{"compound": "Mn2CuGa4", "space_group": "I4/mmm", "method": "r²SCAN", "volume magnetization μ0M [T]": 0.67, "P(EF) [%]": 0.0}
{"compound": "rhombohedral ULa₃K₄Te₈", "space_group": "R3̄m, #166", "method": "r²SCAN+rVV10", "volume magnetization μ0M [T]": 0.057}
{"compound": "Hf4FeBi2", "space_group": "I4/mcm", "method": "r²SCAN", "volume magnetization μ0M [T]": 0.10, "P(EF) [%]": -11}
{"compound": "tetragonal Mn₇SiO₁₂", "space_group": "I4₁/acd, #142", "method": "r²SCAN+U", "volume magnetization μ0M [T]": 1.61}
{"compound": "monoclinic AuLa₄TeSe₂", "space_group": "P2/m, #10", "method": "r²SCAN+rVV10", "volume magnetization μ0M [T]": 0.014, "P(EF) [%]": -6}
{"compound": "cubic AuPt₄Pu", "space_group": "F4̄3m, #216", "method": "r²SCAN", "volume magnetization μ0M [T]": 0.47, "P(EF) [%]": 46}
{"compound": "CuMgCr4Se8", "space_group": "F-43m", "method": "r²SCAN", "volume magnetization μ0M [T]": 0.44, "P(EF) [%]": 68}
{"compound": "cubic Fe₂₂ScB₆", "space_group": "Fm3̄m, #225", "method": "r²SCAN", "volume magnetization μ0M [T]": 2.02, "P(EF) [%]": -56}
{"compound": "tetragonal AgCaCl₄", "space_group": "I4₁md, #109", "method": "r²SCAN+rVV10", "volume magnetization μ0M [T]": 0.074}
{"compound": "Mn3Sn2S2", "space_group": "R-3m", "method": "r²SCAN", "volume magnetization μ0M [T]": 0.87, "P(EF) [%]": -50}
{"compound": "Sr8CoMn2N8", "space_group": "C2/m", "method": "r²SCAN", "volume magnetization μ0M [T]": 0.033, "P(EF) [%]": 100}
{"compound": "tetragonal Pd₂CeAs₂", "space_group": "I4/mmm, #139", "experimental value": "saturation moment per atom 0.4 μB (tetragonal ThCr2Si2-type, single crystal, in a saturating field, 2 K, isothermal magnetisation)", "method": "r²SCAN", "volume magnetization μ0M [T]": 0.11, "P(EF) [%]": 11}
{"compound": "trigonal PuLaRbCl₆", "space_group": "P3̄1c, #163", "method": "r²SCAN+rVV10", "volume magnetization μ0M [T]": 0.22}
{"compound": "monoclinic TaCoTlS₃", "space_group": "P2₁/m, #11", "method": "r²SCAN", "volume magnetization μ0M [T]": 0.12, "P(EF) [%]": -27}
{"compound": "tetragonal Mn₄VTi₅", "space_group": "P4/mmm, #123", "method": "r²SCAN", "volume magnetization μ0M [T]": 0.17, "P(EF) [%]": -42}
{"compound": "CoNi", "space_group": "Cm", "experimental value": "Co0.5Ni0.5 (alloy, fcc, Fm-3m): saturation moment per atom 1.173 μB (298 K)", "method": "r²SCAN", "volume magnetization μ0M [T]": 1.42, "P(EF) [%]": -68}